rock-salt ScN (Fm-3m) by PBEsol → lattice constant a 4.472 Å, density 4.378 g/cm³, mean distance to the nearest neighbour 2.236 Å, mean distance from Sc to its 6 nearest neighbours 2.236 Å [expt.: a = 4.5 Å (diffraction), density = 4.21 g/cm³ (B1)]
Au (Fm-3m), at 3 GPa by PBEsol → lattice constant a 4.058 Å, density 19.58 g/cm³, mean distance to the nearest neighbour 2.869 Å, shortest distance from Au to its first shell of neighbours 2.869 Å, longest distance from Au to its first shell of neighbours 2.869 Å, change in volume -1.597 % [expt.: Au (cubic, Fm-3m) at ambient pressure: a = 4.079 Å (300 K); Au (fc cubic, Fm-3m) at ambient pressure: density = 19.3 g/cm³ (293 K)]
AlB2-type tantalum diboride (P6/mmm), at p = 2 GPa by PBEsol → lattice constant a 3.080 Å, lattice constant c 3.278 Å, density 12.50 g/cm³, mean distance to the nearest neighbour 1.991 Å, shortest distance from Ta to its first shell of neighbours 2.418 Å, longest distance from Ta to its first shell of neighbours 2.418 Å [expt.: TaB2 (P6/mmm) at ambient pressure: a = 3.06, c = 3.293 Å (diffraction), density = 12.6 g/cm³ (298 K)]
smithsonite (zinc carbonate), at p = 2.5 GPa by PBEsol → lattice constant a 4.640 Å, lattice constant c 14.73 Å, density 4.549 g/cm³, mean distance to the nearest neighbour 1.449 Å, shortest distance from Zn to its first shell of neighbours 2.089 Å, longest distance from Zn to its first shell of neighbours 2.089 Å [expt.: ZnCO3 (smithsonite, R-3c) at ambient pressure: a = 4.66, c = 15.02 Å, density = 4.3 g/cm³]
body-centered cubic vanadium by PBEsol → lattice constant a 2.959 Å, density 6.529 g/cm³, mean distance to the nearest neighbour 2.563 Å, mean distance from V to its 8 nearest neighbours 2.563 Å [expt.: a = 3.024 Å (298 K, X-ray diffraction), density = 6 g/cm³ (cubic)]
Cu2Al3 (P-3m1), (0001) in-plane biaxial strain of +2% by PBEsol → lattice constant a 4.180 Å, lattice constant c 4.946 Å, density 4.617 g/cm³, mean distance to the nearest neighbour 2.456 Å, shortest distance from Al to its first shell of neighbours 2.437 Å, longest distance from Al to its first shell of neighbours 2.975 Å [expt.: unstrained Cu2Al3 (P-3m1): a = 4.106, c = 5.094 Å (powder)]
InAl2Sb3 (I-4m2) by PBEsol → lattice constant a 4.453 Å, lattice constant c 18.75 Å, density 4.770 g/cm³, mean distance to the nearest neighbour 2.700 Å
theta-Al2Cu (I4/mcm) by PBEsol → lattice constant a 5.996 Å, lattice constant c 4.832 Å, density 4.492 g/cm³, mean distance to the nearest neighbour 2.511 Å [expt.: a = 6.07, c = 4.89 Å (khatyrkite, X-ray diffraction), density = 4.36 g/cm³ (θ)]
Sc2GaN3 (I4/mmm), -1.5% uniaxial deformation along [001] by PBEsol → lattice constant a 3.135 Å, lattice constant c 12.94 Å, density 5.266 g/cm³, mean distance to the nearest neighbour 2.118 Å, shortest distance from Sc to its first shell of neighbours 2.115 Å, longest distance from Sc to its first shell of neighbours 2.234 Å
Ta2WN3 (P-62m) by PBEsol → lattice constant a 5.151 Å, lattice constant c 2.887 Å, density 14.71 g/cm³, mean distance to the nearest neighbour 2.047 Å
tetragonal potassium bifluoride, at p = 8 GPa by PBEsol → lattice constant a 5.350 Å, lattice constant c 6.240 Å, density 2.905 g/cm³, mean distance to the nearest neighbour 1.493 Å, shortest distance from K to its first shell of neighbours 2.566 Å, longest distance from K to its first shell of neighbours 2.566 Å [expt.: KHF2 (I4/mcm) at ambient pressure: a = 5.668, c = 6.801 Å (X-ray diffraction); KHF2 (α, I4/mcm) at ambient pressure: density = 2.37 g/cm³ (relative density)]
Ti2VCN2 (I4mm) by r2SCAN → lattice constant a 2.978 Å, lattice constant c 12.69 Å, density 5.509 g/cm³, mean distance to the nearest neighbour 2.072 Å